PBEsol predicts that the L12 Ir3Sc(111) surface (space group No. 221) (4.5 Å slab) has a specific surface energy of 2.29 J/m².
PBEsol gives the (110) surface of B2 CoFe (space group Pm-3m) (9.9 Å film) a WF of 4.97 eV.
PET-OMat-S (machine-learned potential) predicts that TiZrSr2O6 (space group No. 87) (remark: doubtful: the cell and its end members may not have kept one structure) has an energy of mixing ΔE_mix (reference states: SrTiO3 and SrZrO3, both in space group I4/mcm) of 7.553 meV/atom.
r²SCAN predicts that the FeB-type TiSi(100) surface (space group No. 62) (13.1 Å slab) has a specific surface energy of 2.47 J/m².
r²SCAN gives a sulfur dopant on a bromine site in a sheet of NiBr2 (1-in-24 replacement) a unit-cell edge length a of 3.644 Å, a thickness excluding van der Waals radii of 2.948 Å, a ⟨d⟩ from the doped site to its 3 NNs of 2.291 Å and a per-atom area change ΔA/A0 of -1.182 %.
SevenNet-l3i5 (machine-learned potential) gives Ti2CuAl (space group Pmmm) a Voigt–Reuss–Hill shear modulus of 37.74 GPa, a Young's modulus (Voigt–Reuss–Hill average) of 102.5 GPa, a Poisson's ratio (Hill) of 0.358, a polycrystalline longitudinal elastic wave velocity vl of 5.783 km s⁻¹, a polycrystalline shear wave velocity of 2.718 km s⁻¹ and a Debye temperature derived from elastic moduli of 368.2 K.
PBE0@PBE gives the Cs3BrI2(100) surface (space group No. 65) (9.4 Å slab) a theoretical E_gap of 4.94 eV.
PBEsol predicts that a neutral vacancy on the oxygen sublattice (next to 2 Hf) in Ti2HfBa3O9 (space group No. 35) (30 atoms per supercell) has an average displacement of first-nearest-neighbor atoms away from the defect site of 0.015 Å and a largest displacement magnitude among host-lattice atoms of 0.056 Å.
PBE gives PdAu2Ag (space group P2/m) (remark: doubtful: it includes the strain energy of another functional's geometry) a formation energy of -0.04 eV per atom.
LDA gives the SnPb2Se3(100) surface (space group No. 139) (6.4 Å slab) (remark: doubtful) a WF of 4.46 eV.
Experiment gives PdCs2I2Br4 (I4/mmm) a volume of 36.38 Å³/atom (diffraction). LDA gives PdCs2I2Br4 (space group No. 139) a V/N of 32.0 Å^3/atom.
r2SCAN+D3(BJ) predicts that a neutral W vacancy in WMoGe2Si2 (space group Cmmm) (36-atom cell, from the pure elements) (remark: doubtful: it includes the strain energy of another functional's geometry) has a formation enthalpy of 2.68 eV.